Crystal & Symmetry & Case & measured & Theory & Result \\
\hline
O3-NaRhO2 & R-3m, rhombohedral & under biaxial strain of +0.75% in the (0001) plane & unstrained NaRhO2 (R-3m): a = 3.097, c = 15.527 Å (diffraction) & GGA-PBEsol & lattice parameter a 3.145 Å; cell parameter along the c axis 15.13 Å; density 6.069 g/cm^3; average nearest-neighbor distance ⟨d_NN⟩ 2.144 Å; minimum distance from Na to its nearest neighbors 2.380 Å; d_max from Na to its first coordination shell 2.380 Å \\
BiInSe2Te & R3m, rhombohedral & - & - & PBE+D3(BJ) & hole conductivity effective mass (directional harmonic mean) 0.430 m0; arithmetic mean of the Voigt and Reuss shear moduli 14.50 GPa; Young's modulus (Voigt–Reuss–Hill average) 38.50 GPa; C11 74.44 GPa; C12 34.24 GPa \\